DFT results

tetragonal Ga₃P₂As [I4̄m2], at the lattice parameters of In₃P₂As by PBEsol -> average nearest-neighbor distance 2.566 angstrom, average nearest-neighbor distance at the 4-coordinate Ga site 2.576 angstrom
cubic cadmium zinc indium oxide CdZnIn₄O₈ [F4̄3m], uniaxial strain ε = +1.5% along [001] by MACE-MPA-0 (machine-learned potential) -> elastic strain energy 0.974 meV/atom, axial stress under uniaxial loading (tensile positive) 1.515 GPa
Hf3Zr3AlSn [R-3] by LDA -> near-Fermi-level density of states (DOS, window half-width ≈ 0.4 eV) 1.171 states/eV per atom
rhombohedral tin silicide Sn₃Si₅ [R3m], biaxially strained by +1.6% in the (0001) plane by LDA -> volume per atom 25.3 Å3/atom
orthorhombic barium strontium titanium oxide BaSrTi₂O₆ [Pmm2] by HSE06 -> computed minimum direct band gap 3.583 eV [experiment: BaSrTi2O6 (alloy, Pm-3m): smallest direct gap 3.96 eV (film, optical transmittance)]
ScTaO4 [P-4m2], at 7.5 GPa by PBE (remark: doubtful) -> CBM effective mass 0.66 m₀
tetragonal InSbO₄ [P4̄m2], 2 GPa by PBE -> computed band-gap energy 0.00 eV
AlB5N6 [P3m1], +2% uniaxial strain along [1-100], other dimensions held by r2SCAN+D3(BJ) -> computed minimum direct band gap 5.249 eV
cubic CaTiO3 [Pm-3m] by WC -> volume per atom 11.4 Å3/atom [experiment: CaTiO3 (Pnma): volume 11.18 Å³/atom (298 K, diffraction)]
tetragonal Pb₂SbF [P4/mmm] by SevenNet-0 (machine-learned potential) -> ΔEf -0.77 eV/atom
orthorhombic Rh-Cu compound RhCu₃ [Cmme] by vdW-DF -> near-Fermi-level density of states (DOS, window half-width ≈ 0.2 eV) 0.770 states/eV per atom
WMoSi4 [P2], +3% biaxial strain in the (001) plane, other dimensions held by PET-OMat-S (machine-learned potential) -> elastic strain energy 31.43 meV/atom, average in-plane stress (tensile positive) 11.37 GPa